Simulation summary

| formula | symmetry | case | theory | remark | result | measured |
|---|---|---|---|---|---|---|
| monoclinic PbGeS3 | Cm, No. 8 | - | PBEsol+D3(BJ) | doubtful: it includes the strain energy of another functional's geometry | formation energy -0.35 eV per atom | - |
| rhombohedral AuAgIn | R3m, No. 160 | - | PBE | doubtful | mean Fermi velocity 9.602 10⁵ m/s | - |
| Ba2BiTaO6 | Amm2 | - | r²SCAN+rVV10 | - | volume 16.6 Å³ per atom | - |
| rhombohedral Sb2SSeTe | R3m, No. 160 | -0.75% (0001) biaxial strain | PBE0@PBE | - | theoretical smallest direct gap 1.155 eV | - |
| orthorhombic MgCrO4 | Cmcm, No. 63 | - | PET-OMAD-S (machine-learned potential) | - | volume 12.1 Å³ per atom | volume = 11.78 Å³/atom (diffraction) |
| tetragonal CuAlTe2 | I-42d, No. 122 | under uniaxial strain of -1.2% in the [110] direction | PBEsol | - | volume 27.0 Å³ per atom | - |
| B1 HfC | - | - | PET-OMat-S (machine-learned potential) | - | volume 12.5 Å³ per atom | - |
| monoclinic NbW6MoPt4 | Pm, No. 6 | - | PBEsol | - | formation energy -0.05 eV per atom | - |
| trigonal Hf2NbN3 | P-3m1, No. 164 | - | optB88-vdW | - | density of states within about 0.2 eV of the Fermi level 0.338 states/eV per atom | - |
| tetragonal CuInSn | I4mm, No. 107 | under 2 GPa | r2SCAN | - | volume 20.1 Å³ per atom | - |
| 2H-WSe2 | P6_3/mmc, No. 194 | -0.8% (0001) biaxial strain | r2SCAN | - | theoretical smallest direct gap 1.797 eV | unstrained WSe2 (2H, P63/mmc): smallest direct gap = 1.71 eV (77 K, A exciton transition energy, exciton binding not added) |
| monoclinic Ge4SSe3 | Pm, No. 6 | - | LDA | - | electron effective mass 0.19 electron masses | - |
| tetragonal CdTi4P4S | I4/mmm, No. 139 | - | PBEsol | - | formation energy -0.63 eV per atom | - |
| hexagonal TiMoTe4 | P-6m2, No. 187 | -1.5% (0001) biaxial strain | LDA | - | density of states within about 0.2 eV of the Fermi level 0.382 states/eV per atom | - |
| CoSi2 | P6/mmm | - | r2SCAN | doubtful | magnetic moment 0.56 μB per atom | - |
| trigonal GaAlPSb | P3m1, No. 156 | - | PET-OMat-S (machine-learned potential) | - | bulk modulus 57 GPa | - |